Simulation summary

| formula | symmetry | case | lab value | theory | remark | result |
|---|---|---|---|---|---|---|
| C15 Pt2La | Fd-3m | - | - | DFT-PBE | - | density of electronic states g(E) within roughly 0.2 eV on either side of the Fermi level 0.374 states/eV per atom |
| ZrTaGe2 | P4/mmm | - | - | MACE-MPA-0 (machine-learned potential) | - | bulk elastic modulus 134 GPa |
| zincblende cadmium monosulfide | - | - | CdS (P63mc): longitudinal speed of sound = 4.5 km/s (300 K), transverse speed of sound = 1.79 km/s; CdS (hexagonal, P63mc): Poisson's ratio = 0.38 (293 K, polycrystal average from single-crystal data); CdS (wurtzite, P63mc): Debye temperature = 215 K (calorimetric, low-temperature limit) | DFT (LDA) | - | polycrystalline Poisson's ratio ν (Hill average) 0.377; speed of sound (longitudinal, polycrystalline) 4.311 km/s; isotropic aggregate VS 1.918 km/s; Debye temperature from elastic constants 223.2 K |
| niobium(II) oxide (NbO) | Pm-3m | at 3 GPa | - | DFT-PBEsol | without LO-TO splitting | top zone-centre optical mode 525 cm-1 |
| W3Mo | P4/mmm | - | - | DFT-PBEsol | - | elastic stiffness constant C33 535.5 GPa; elastic stiffness constant C44 138.2 GPa; direction-averaged ωp 7.700 eV; free-carrier plasma energy in the ab plane 7.695 eV; Drude plasma frequency for light polarized along c 7.711 eV; product of resistivity and electron mean free path, averaged over directions 7.689 10⁻¹⁶ Ω m² |
| Mo3Ag | Cmmm | - | - | DFT-PBEsol | - | average volume per atom 15.6 Å³ per atom |
| Mg3NF3 | Pm-3m | -1.2% biaxial strain in the (111) plane | unstrained Mg3NF3 (Pm-3m): volume = 10.71 Å³/atom (diffraction) | DFT-PBE | - | average volume per atom 11.0 Å³ per atom |
| LuPdGe | P6_3mc | - | - | DFT-PBEsol | - | density of electronic states g(E) within roughly 0.2 eV on either side of the Fermi level 0.527 states/eV per atom; direction-averaged ωp 4.715 eV; free-carrier plasma energy in the ab plane 4.376 eV; Drude plasma frequency for light polarized along c 5.330 eV; product of resistivity and electron mean free path, averaged over directions 11.45 10⁻¹⁶ Ω m²; ab-plane ρ × λ 15.65 10⁻¹⁶ Ω m² |
| rocksalt potassium iodide | - | at 3 GPa | KI (Fm-3m) at ambient pressure: shear modulus = 6.21 GPa, Poisson's ratio = 0.265 (298.15 K); KI (NaCl structure, Fm-3m) at ambient pressure: Young's modulus = 15.34 GPa (polycrystal, 298 K, Voigt-Reuss-Hill average of single-crystal constants, from single-crystal elastic constants), C11 = 26.8 GPa (298 K, adiabatic); KI (cubic, Fm-3m) at ambient pressure: C12 = 4.3 GPa (single crystal, 298 K); KI (rocksalt, Fm-3m) at ambient pressure: C44 = 3.7 GPa | PET-OMAD-S (machine-learned potential) | - | Hill shear modulus 7.53 GPa; E_VRH 20.63 GPa; elastic stiffness constant C11 65.00 GPa; elastic stiffness constant C12 7.31 GPa; elastic stiffness constant C44 1.59 GPa; polycrystalline Poisson's ratio ν (Hill average) 0.370 |
| Nb3MoN4 | P-6m2 | - | - | DFT-PBEsol | - | average volume per atom 10.3 Å³ per atom |
| hexagonal La2O2S | P-3m1 | at 8 GPa | - | PBEsol+D3 | - | computed E_gap 3.08 eV |
| NaCl-type calcium monosulfide | - | - | volume = 23.03 Å³/atom (diffraction) | DFT-r2SCAN | - | average volume per atom 23.2 Å³ per atom |
| KZnAs | P-6m2 | - | - | SCAN | - | average electron effective mass 0.07 m₀ |
| LuNi2 Laves phase | - | - | - | PET-OMAD-S (machine-learned potential) | - | bulk elastic modulus 133 GPa |
| defect chalcopyrite HgIn2Te4 | I-4 | - | HgIn2Te4 (defect stannite, I-42m): bulk modulus = 29.9 GPa (single crystal, 77 K or room temperature, ultrasonic pulse superposition) | PET-OMAD-S (machine-learned potential) | - | bulk elastic modulus 23 GPa |
| 4H-metallic silver | P6_3/mmc | - | volume = 18.04 Å³/atom (diffraction) | DFT (LDA) | - | average volume per atom 16.3 Å³ per atom |